Calculated properties

Calculations on VCu (space group Pm-3m) (on the lattice of VRu) with DFT-PBEsol (remark: without LO-TO splitting) yield a highest zone-center phonon frequency of 170 cm⁻¹.
With DFT (r2SCAN), we obtain for Cd2Zn2SeTe3 (space group Cm, #8) (remark: without LO-TO splitting) a highest zone-center phonon frequency of 181 cm⁻¹.
Calculations on Ba2Sc2O5 (space group C2/m) with DFT-PBEsol (remark: without LO-TO splitting) yield a highest zone-center phonon frequency of 606 cm⁻¹.
With DFT-PBEsol, we obtain for PtS (space group P42/m) (-1.5% uniaxial strain along [110]) (remark: without LO-TO splitting) a highest zone-center phonon frequency of 448 cm⁻¹.
Calculations on Mo2SSe3 (space group P-3m1, #164) with r2SCAN+rVV10 (remark: without LO-TO splitting) yield a highest zone-center phonon frequency of 374 cm⁻¹.
Calculations on CaGeF6 (space group R-3) with DFT (r2SCAN) (remark: without LO-TO splitting) yield a highest zone-center phonon frequency of 649 cm⁻¹.
Calculations on CdBiP (space group I2_12_12_1, #24) with DFT-PBEsol (remark: without LO-TO splitting) yield a highest zone-center phonon frequency of 319 cm⁻¹.
With DFT-PBEsol, we obtain for Zr2Co2Sn (space group Cmmm) (remark: without LO-TO splitting) a highest zone-center phonon frequency of 233 cm⁻¹.
With PET-OMAD-S (machine-learned potential), we obtain for MgIn3 (space group I4/mmm, #139) (remark: without LO-TO splitting) a highest zone-center phonon frequency of 164 cm⁻¹.
With optB88-vdW, we obtain for 4H-SnS2 (space group P63mc) (+0.75% shear strain between [1-100] and [11-20]) (remark: without LO-TO splitting) a highest zone-center phonon frequency of 334 cm⁻¹. Measurements on unstrained SnS2 (P-3m1) find a highest zone-centre phonon of 339 cm⁻¹ (single crystal, room-temperature far-infrared reflectivity).
Calculations on Ba2SiS4 (space group Ama2, #40) with DFT-PBEsol (remark: without LO-TO splitting) yield a highest zone-center phonon frequency of 514 cm⁻¹.
Calculations on C3S2 (space group Cmce, #64) with rVV10 (remark: without LO-TO splitting) yield a highest zone-center phonon frequency of 2124 cm⁻¹.